Simulation summary

β-carborundum, +2% uniaxial strain along [001] by MACE-MPA-0 (machine-learned potential) => V/N 11 A^3/atom [experiment: unstrained SiC (F-43m): volume 10.35 Å³/atom (diffraction)]
NdGa3 (Pm-3m) by LDA+U => density of states N(E) averaged over approximately EF ± 0.4 eV 0.381 states/eV per atom, maximum site-projected spin moment 2.986 Bohr magnetons
Fe5Co3 (Cmmm), +1.5% biaxial strain in the (001) plane by MEAM (force field) => V/N 12 A^3/atom
MgCdGa4O8 (F-43m), +2% uniaxial strain along [110] by PBEsol => ΔE vs. the undeformed cell 2.288 meV per atom, uniaxial stress (+ tensile, − compressive) 3.452 GPa
CoNi2GeAl2 (P4mm) by PET-OMat-S (machine-learned potential) => V/N 12 A^3/atom
hexagonal Na3Bi (P63/mmc) by PBEsol => V/N 31 A^3/atom
W2Nb3 (Fmmm) by PET-OMAD-S (machine-learned potential) => lowest zone-centre optic mode frequency (negative when imaginary) 65.68 1/cm
Sn2GeSiO8 (Pmmm) by mBJ => calculated direct gap Eg,dir 2.525 eV
ordered W0.5Mo0.5O3 (P21), +2% biaxial strain in the (001) plane, other dimensions held by PBE (remark: doubtful) => conduction-band effective mass 0.45 m_0
ordered Mg0.6Zn0.4O (C2/m) by rigid-ion Morse (force field) => V/N 9 A^3/atom
AlB2-type ScB2 (P6/mmm), +1% uniaxial strain along [11-20] by PBEsol => density of states N(E) averaged over approximately EF ± 0.2 eV 0.306 states/eV per atom, average Fermi velocity 6.044 10⁵ m/s, ΔE vs. the undeformed cell 1.486 meV per atom, uniaxial stress (+ tensile, − compressive) 4.977 GPa
PdFe (Pm-3m), on the lattice of CoFe by LDA (remark: without LO-TO splitting) => maximum zone-center phonon frequency (no LO-TO splitting) 295 1/cm
face-centered cubic palladium by PET-MAD-S 1.6 (machine-learned potential) => shear modulus (VRH average) 39.28 GPa, VRH Young's modulus 109.6 GPa, elastic constant C11 199.1 GPa, elastic constant C12 161.7 GPa, elastic constant C44 64.26 GPa [experiment: shear modulus 48.3 GPa, Young's modulus 123 GPa (fcc), C11 227 GPa (fcc, 300 K), C12 176 GPa (fcc, 298 K), C44 71.2 GPa (fcc, 0 K)]
hexagonal dipraseodymium trioxide, -1.5% uniaxial strain along [1-100] by PBE => net spin moment 0.8 Bohr magnetons per atom
Ag3Cu3AlSn (Pm), +1.2% biaxial strain in the (001) plane by PBE+D3(BJ) => density of states N(E) averaged over approximately EF ± 0.2 eV 0.277 states/eV per atom
cubic ZrO2 (Fm-3m) by LAK => V/N 11 A^3/atom [experiment: volume 11.34 Å³/atom (diffraction)]